| Crystal | Space group | Method | Result | measured |
|---|---|---|---|---|
| BaHgS2 | Pmc21 | Boltzmann equation in r2SCAN | proportion of κ_L due to wave-like phonon tunnelling at room temperature (Boltzmann equation, r2SCAN) 13.00 %; max-to-min anisotropy ratio of the phonon thermal conductivity at room temperature from r²SCAN BTE calculations 1.76; lattice thermal conductivity along the least conductive direction at room temperature (BTE, r2SCAN) 0.72 W/(m·K); r2SCAN BTE mode-averaged phonon linewidth normalized by frequency at room temperature 4.00 %; average lattice thermal conductivity at room temperature (r2SCAN) 1 W/(m·K) | - |
| BaGa2GeSe6 | P1 | Boltzmann equation in r2SCAN | proportion of κ_L due to wave-like phonon tunnelling at room temperature (Boltzmann equation, r2SCAN) 18.82 %; max-to-min anisotropy ratio of the phonon thermal conductivity at room temperature from r²SCAN BTE calculations 1.24; lattice thermal conductivity along the least conductive direction at room temperature (BTE, r2SCAN) 0.57 W/(m·K); mean relative phonon linewidth at room temperature (r2SCAN) 3.0 %; average lattice thermal conductivity at room temperature (r2SCAN) 0.626 W/(m·K) | BaGa2GeSe6 (R3): thermal conductivity = 0.76 W/(m K) (along c, 298 K) |